Tl$_{3}$CeRh$_{2}$S$_{6}$ (space group C2/m)
functional: r2SCAN
computed band gap: 0.00 eV

Bi$_{3}$Sb (space group Pmm2)
functional: r2SCAN+rVV10
ρλ along the worst axis: 272 ×10⁻¹⁶ Ω m²

Na$_{2}$PbHfCl$_{8}$ (space group P2/m)
functional: r2SCAN+rVV10
average Bader volume of Na: 9.3 Å³
average Bader volume of Pb: 24.8 Å³
average Bader volume of Hf: 11.5 Å³
average Bader volume of Cl: 33.4 Å³

Sr2FeRuO6 (space group Fm-3m)
functional: r2SCAN+U
average Bader volume of Sr: 15.7 Å³
average Bader volume of Fe: 7.1 Å³
average Bader volume of Ru: 9.4 Å³
average Bader volume of O: 12.2 Å³

Ti3MnRu2 (space group P4/mmm)
functional: r2SCAN
L* value: 79
a*: 1
b*: 1
colour coordinate C* (CIELAB): 2

C$_{10}$H$_{20}$N$_{2}$O$_{6}$ (space group P2$_{1}$/c)
functional: r2SCAN+rVV10
crystallographic density D$_{x}$: 1.37 g/cm³

Cr$_{2}$Co$_{21}$B$_{6}$ (space group Fm-3m)
functional: r2SCAN
Fermi-level density of states: 0.93 per eV per atom

Y$_{4}$ScSe$_{5}$ (space group I4/m)
functional: r2SCAN
Fermi-level density of states: 0.51 per eV per atom

Ca$_{2}$Cu(PO$_{4}$)$_{2}$ (space group P-1)
functional: r2SCAN shifted to the HSE06 gap
refractive index n for 589 nm light polarised at 29° to the c axis: 1.59
n(589 nm) at 27° from the a axis: 1.66
index of refraction at 58° to the b-axis for a wavelength of 589 nm: 1.67

K$_{4}$RuH$_{6}$ (space group R-3c)
functional: r2SCAN
computed direct band gap: 1.28 eV

Hf4GaAlN2 (space group P-6m2)
functional: r2SCAN
bulk elastic modulus: 169 GPa

TlCrS2 (space group P21/m)
functional: r2SCAN
volume: 21.5 Å3/atom
lab value: TlCrS2 (R3m): volume = 19.80 Å³/atom (diffraction)

Ca2PdZn2P3 (space group P63/mmc)
functional: r2SCAN
width of the hyperbolic frequency range: 0.41 eV
mean interband ε″ (800–2500 nm): 3.8

HfZr$_{2}$IrAg$_{2}$Al$_{3}$ (space group Amm2)
functional: r2SCAN
plasma energy ħω_p: 2.90 eV
Fermi velocity v$_{F}$ (rms): 3.04 ×10⁵ m/s
ρ·λ: 19.3 ×10⁻¹⁶ Ω m²
ω$_{p}$,min: 2.56 eV
ħω_p (max): 3.43 eV
figure of merit ρλ along the optimal transport axis: 15.1 ×10⁻¹⁶ Ω m²

Bi4SiSe7 (space group P-3m1)
functional: r2SCAN+rVV10 shifted to the HSE06 gap
n(0): 4.43
optical permittivity ε$_{opt}$: 19.6
index of refraction n for 589 nm light: 5.64
long-wavelength Δn: 0.214
double refraction for 589 nm light: 0.230
energy at which direct absorption first reaches 1 per micrometre: 1.22 eV

Ti$_{4}$CSb (space group C2/c)
functional: r2SCAN
volume: 15.8 Å3/atom

SrNiSb (space group C2/m)
functional: r2SCAN+rVV10
elastic tensor component C$_{46}$: 11.0 GPa

Sc$_{2}$Pt$_{2}$Au (space group P4/mbm)
functional: r2SCAN
real part of the dielectric constant at a wavelength of 633 nm: -4.5
dielectric loss factor ε″ at 633 nm wavelength: 16

TiFeGe$_{2}$ (space group Pbam)
functional: r2SCAN
nearest-neighbour bond length d(Fe–Ge): 2.37 Å
nearest-neighbour bond length d(Ti–Ge): 2.62 Å

BaMgZnAl$_{2}$ (space group Imm2)
functional: r2SCAN
absorption cross section per unit volume of a small sphere in water from 400 to 700 nm: 15 μm²/μm³
absorption cross section per unit volume of a small sphere in water from 700 to 1350 nm: 6.0 μm²/μm³

Rb$_{3}$AmP$_{2}$S$_{8}$ (space group P2$_{1}$)
functional: r2SCAN+rVV10
m(Am): 5.90 Bohr magnetons

Cs$_{3}$Ho$_{3}$NpS$_{8}$ (space group R-3m)
functional: r2SCAN+rVV10
electron effective mass: 3.50 m0

La$_{4}$As$_{3}$Te (space group Pmmm)
functional: r2SCAN+rVV10
computed band-gap energy (incl. SOC): 0.00 eV

Tl$_{4}$MnIn$_{3}$S$_{8}$ (space group R-3m)
functional: HSE06
computed band gap: 0.00 eV